{"formula": "LiAgGe2Cl6", "sg": "R3", "xc": "DFT-r2SCAN", "V/N [A^3/atom]": 27.3}
{"formula": "grattarolaite (Fe3O3(PO4))", "sg": "R3m", "xc": "r2SCAN+U", "V/N [A^3/atom]": 11.6, "measured": "volume 11.54 Å³/atom (diffraction)"}
{"formula": "PbTe", "sg": "P63/mmc", "xc": "r2SCAN+rVV10", "V/N [A^3/atom]": 34.9, "measured": "PbTe (Fm-3m): volume 33.73 Å³/atom (diffraction)"}
{"formula": "Zr3Cd", "sg": "I4/mmm", "case": "spin-unpolarized", "xc": "DFT-r2SCAN", "V/N [A^3/atom]": 22.1}